{"formula": "SrBa3S4", "sg": "R-3m", "case": "on the lattice of SrPb3S4", "xc": "DFT (r2SCAN)", "static ε_r": 10}
{"formula": "Rb2TlGaSe6", "sg": "Cm", "case": "on the lattice of K2TlGaSe6", "xc": "DFT-PBEsol", "remark": "without LO-TO splitting", "ω_max(Γ) [cm^-1]": 191}
{"formula": "NiPt2", "sg": "I4/mmm", "xc": "DFT (r2SCAN)", "volume [Å3/atom]": 14}
{"formula": "SrCaI4", "sg": "P2/m", "case": "-2% biaxial strain in the (100) plane", "xc": "HSE06+D3", "volume [Å3/atom]": 44}
{"formula": "HfZrRe4", "sg": "F-43m", "xc": "PET-OMat-S (machine-learned potential)", "Hill-averaged shear modulus G_H [GPa]": 36.24, "Young's modulus (Voigt–Reuss–Hill average) [GPa]": 103.5, "second-order elastic constant C11 [GPa]": 268.4, "second-order elastic constant C12 [GPa]": 228.1, "second-order elastic constant C44 [GPa]": 53.60, "Poisson's ratio ν_H in the Hill approximation": 0.429}
{"formula": "Zr2Si2TeSe", "sg": "P4mm", "xc": "r2SCAN-L", "electronic density of states near the Fermi level (within about 0.2 eV) [states/eV per atom]": 0.149}
{"formula": "Sc3AlSi2", "sg": "Immm", "case": "+2.25% shear strain between [100] and [010]", "xc": "optPBE-vdW", "electronic density of states near the Fermi level (within about 0.2 eV) [states/eV per atom]": 0.613, "energy relative to the unstrained structure [meV atom⁻¹]": 2.901, "shear stress [GPa]": 2.176}
{"formula": "SbTaO4", "sg": "I4_1/a", "xc": "HISS", "effective mass of electrons [mₑ]": 0.82}
{"formula": "In2S3", "sg": "R-3c", "xc": "DFT (r2SCAN)", "lowest ω_opt(Γ) (< 0 if imaginary) [cm^-1]": 65.04}
{"formula": "RaSrF2", "sg": "R-3m", "xc": "DFT-PBEsol", "electronic density of states near the Fermi level (within about 0.2 eV) [states/eV per atom]": 0.287, "mean carrier speed at the Fermi energy [10⁵ m/s]": 2.790, "Hill-averaged shear modulus G_H [GPa]": 14.87, "Young's modulus (Voigt–Reuss–Hill average) [GPa]": 39.06, "second-order elastic constant C11 [GPa]": 56.81, "second-order elastic constant C12 [GPa]": 25.72}
{"formula": "AuCuAl2Se4", "sg": "I-4", "xc": "hybrid DFT (HSE06)", "theoretical E_g (direct) [eV]": 1.758}
{"formula": "Mn5Hg3S8", "sg": "P3m1", "xc": "AM05", "remark": "not the ground state; doubtful: it includes the strain energy of another functional's geometry", "heat of formation [eV/atom]": -0.2}
{"formula": "Rh", "sg": "R-3m", "xc": "PET-OMat-S (machine-learned potential)", "remark": "without LO-TO splitting", "ω_max(Γ) [cm^-1]": 210}
{"formula": "MgCd3S4", "sg": "R3m", "case": "-3% biaxial strain in the (10-10) plane", "xc": "DFT (r2SCAN)", "volume [Å3/atom]": 24}
{"formula": "TaPt2Al", "sg": "P4/mmm", "xc": "DFT-PBEsol", "heat of formation [eV/atom]": -0.8}
{"formula": "Zn2SeTe", "sg": "I-42d", "xc": "TASK", "effective mass of electrons [mₑ]": 0.15}
{"formula": "CsCl-type CoFe", "case": "-3% biaxial strain in the (111) plane", "xc": "EAM (force field)", "volume [Å3/atom]": 11, "experiment": "unstrained CoFe (Pm-3m): volume = 11.66 Å³/atom (diffraction)"}
{"formula": "HfSnS4", "sg": "P3m1", "case": "+1.5% biaxial strain in the (0001) plane", "xc": "r2SCAN+rVV10", "volume [Å3/atom]": 23}
{"formula": "MgNbGa2", "sg": "P4/mmm", "case": "on the lattice of MgZrGa2", "xc": "PET-OMAD-S (machine-learned potential)", "remark": "without LO-TO splitting", "ω_max(Γ) [cm^-1]": 273}
{"formula": "SrRuZnH6", "sg": "R3m", "xc": "DFT-PBEsol", "remark": "without LO-TO splitting", "ω_max(Γ) [cm^-1]": 1908}
{"formula": "Ca2MgTe3", "sg": "Cc", "xc": "DFT-PBEsol", "lowest ω_opt(Γ) (< 0 if imaginary) [cm^-1]": 22.76, "average ε_∞": 4.722, "isotropically averaged refractive index n(λ → ∞)": 2.173}
{"formula": "WMoN2", "sg": "Amm2", "xc": "DFT-PBEsol", "K_0 [GPa]": 387}
{"formula": "Ba2TlIO6", "sg": "R3", "case": "on the lattice of Sr2TlIO6", "xc": "RS-DDH", "theoretical E_g (direct) [eV]": 3.649}
{"formula": "NaSnSb", "sg": "R3m", "xc": "DFT-PBEsol", "second-order elastic constant C44 [GPa]": 10.57, "Poisson's ratio ν_H in the Hill approximation": 0.280, "isotropic aggregate V_P [km s⁻¹]": 3.001, "transverse acoustic velocity v_T in polycrystalline form [km s⁻¹]": 1.660, "Θ_D (elastic) [K]": 174.6}